{"formula": "delafossite AgAlO2", "sg": "R-3m, rhombohedral", "case": "6 GPa", "xc": "LDA", "volume [Å³ per atom]": 10.3, "measured": "AgAlO2 (P63/mmc) at ambient pressure: volume 11.09 Å³/atom (diffraction)"}
{"formula": "SnCd4Se5", "sg": "I-4", "xc": "HSE06", "volume [Å³ per atom]": 30.7}
{"formula": "BaSrZnCd3Al2Si2", "sg": "P1", "xc": "mBEEF", "remark": "doubtful: it includes the strain energy of another functional's geometry", "energy of mixing from Sr2ZnCd3Al2Si2 and Ba2ZnCd3Al2Si2 in the C2 structure [meV/atom]": 4.092}
{"formula": "MnTe", "sg": "Cmc21, orthorhombic", "case": "biaxially strained by +1.2% in the (100) plane", "xc": "HSE06", "calculated band gap [eV]": 2.84, "measured": "unstrained MnTe (P63/mmc): band gap 1.3 eV (approximate)"}
{"formula": "H2HfTe", "sg": "R3m, rhombohedral", "xc": "PBEsol", "remark": "doubtful", "static permittivity": 37.4}
{"formula": "Nb3W5", "sg": "P-4m2, tetragonal", "xc": "WC", "remark": "doubtful", "density of states within about 0.2 eV of the Fermi level [states/eV per atom]": 0.823}
{"formula": "CHf2N4", "sg": "P-3m1, trigonal", "case": "-2% strain applied along the [0001] axis", "xc": "r2SCAN", "volume [Å³ per atom]": 12.1}
{"formula": "GaAl3P3Sb", "sg": "Cm", "case": "at 2 GPa", "xc": "LMBJ", "calculated smallest direct gap [eV]": 1.007}